* CaAl₂B₂O₇ (space group R32): DFT-LDA computed smallest direct gap 4.655 eV
* ordered In₀.₅Ga₀.₅S₀.₂₅Te₀.₇₅ (space group P3m1): PET-OMAD-S+D3(BJ) (machine-learned potential) (remark: without LO-TO splitting) top optical phonon 286 cm-1
* diamond-cubic Ge (space group Fd3̄m): PET-OMAD-S (machine-learned potential) (remark: without LO-TO splitting) top optical phonon 284 cm-1; vs lab value: highest zone-centre phonon 300.7 cm⁻¹ (diamond, single crystal, 298 K, Raman scattering)
* ordered CdS₀.₂₅Se₀.₅Te₀.₂₅ (space group R3m): MACE-MPA-0 (machine-learned potential) energy of formation -0.58 eV/atom
* Ba2AuAs (space group R-3m): DFT (PBEsol) (remark: without LO-TO splitting) top optical phonon 122 cm-1
* Sr₂CoIrIn₄ (space group Amm2): DFT-LDA volume 22.0 Å³/atom
* Ba₂Sr₂Li₃AgAs₄ (space group Imm2): DFT (PBEsol) bulk modulus 44 GPa
* 15R-ZnS (space group R3m), under biaxial strain of +0.8% in the (0001) plane: AM05+U volume 19.1 Å³/atom; vs lab value: unstrained ZnS (15-layer polytype, R3m): volume 19.85 Å³/atom (diffraction)
* V₅W₄ (space group P3̄m1): DFT (PBEsol) volume 14.1 Å³/atom
* NaHS (space group I4/m): PBE0 computed smallest direct gap 4.691 eV
* zinc blende Si₀.₅Ge₀.₅, uniaxial strain ε = +2.25% along [110]: Tersoff (force field) energy relative to the unstrained cell 4.858 meV/atom, uniaxial stress, positive in tension 3.259 GPa
* CuCNSe (space group R3m): vdW-DF-cx hole mass (harmonic mean over directions) 0.553 m_e, shear modulus (Hill average) 10.48 GPa, Young's modulus (Hill average) 29.06 GPa, elastic constant C11 44.16 GPa, elastic constant C12 28.70 GPa
* AcRhH₆ (space group R3̄m), under biaxial strain of -2% in the (0001) plane: hybrid DFT (HSE06) lattice constant a 4.692 Å, lattice constant c 12.26 Å, density 7.158 g/cm³, mean distance to the nearest neighbour 1.759 Å, shortest distance from Rh to its first shell of neighbours 1.637 Å, longest distance from Rh to its first shell of neighbours 1.637 Å
* Ti₂Co₃Al (space group R3̄m), keeping the Sc₂Co₃Al lattice: AM05 density of states within about 0.2 eV of the Fermi level 1.006 states/eV per atom
* C₅N₄ (space group R3c), at a pressure of 1 GPa: PBEsol+D3(BJ) computed band gap 5.25 eV
* GeS2 (space group Fdd2), +0.8% uniaxial strain along [010]: DFT (PBEsol) energy relative to the unstrained cell 0.260 meV/atom, uniaxial stress, positive in tension 0.385 GPa
* YRh₂Sn (space group I4/mmm): DFT (r2SCAN) phonon-limited resistivity at 300 K 16.9 μΩ cm
* KBaHf₂O₆ (space group Fm3̄m): DFT (PBEsol) energy of formation -2.98 eV/atom
* WMo2 (space group Cmmm): AM05 density of states within about 0.2 eV of the Fermi level 0.552 states/eV per atom
* GeO2 (space group Fddd): LAK computed band gap 3.55 eV; vs lab value: GeO2 (rutile, P42/mnm): band gap 4.6 eV
* ordered RbAl₀.₂₅Ga₀.₇₅Si₀.₅Ge₀.₅ (space group Imm2): DFT (PBEsol) lowest optical phonon at the zone centre (negative if imaginary) 44.72 cm⁻¹
* PdAu₄Sn (space group C2/m), (010) biaxial strain, ε∥ = +2.25%, ε⊥ = 0: DFT (r2SCAN) mean distance to the nearest neighbour 2.856 Å, shortest distance from Pd to its first shell of neighbours 2.895 Å, longest distance from Pd to its first shell of neighbours 3.089 Å
* CaSn₂S₃ (space group P3̄m1): MS0 hole mass (harmonic mean over directions) 0.212 m_e
* InTaO₄ (space group Cmmm), +3% [010]/[100] shear strain: DFT (r2SCAN) (remark: without LO-TO splitting) top optical phonon 811 cm-1; vs lab value: unstrained InTaO4 (P2/c): highest zone-centre phonon 829 cm⁻¹ (powder, Raman scattering)
* ordered Mg₀.₆Zn₀.₄Se₀.₄Te₀.₆ (space group Imm2): SevenNet-0 (machine-learned potential) shear modulus (Hill average) 14.96 GPa, Young's modulus (Hill average) 40.12 GPa, Poisson's ratio (Hill average) 0.341, longitudinal speed of sound in a polycrystal 3.857 km/s, transverse speed of sound in a polycrystal 1.893 km/s, elastic Debye temperature 204.6 K
* ScTiAu₄Al₂ (space group P4/mmm): hybrid DFT (HSE06) computed band gap 0.00 eV
* WPtRh (space group I4mm): DFT (r2SCAN) (remark: doubtful) Drude plasma energy (along c) 3.651 eV
* AgCuIn₂Se₂S₂ (space group P1): AK13 mean electron mass 0.18 m_e
* GaSe₂ (space group P1̄): optB86b-vdW computed band gap 0.38 eV
* La2ZnPdO6 (space group R-3): hybrid DFT (HSE06) volume 12.3 Å³/atom
* Zr₂NbMoC₃ (space group R3m): DFT (PBEsol) bulk modulus 232 GPa
* CdZnSn2As4 (space group I-4), at 6 GPa: MACE-MPA-0 (machine-learned potential) lowest optical phonon at the zone centre (negative if imaginary) 33.27 cm⁻¹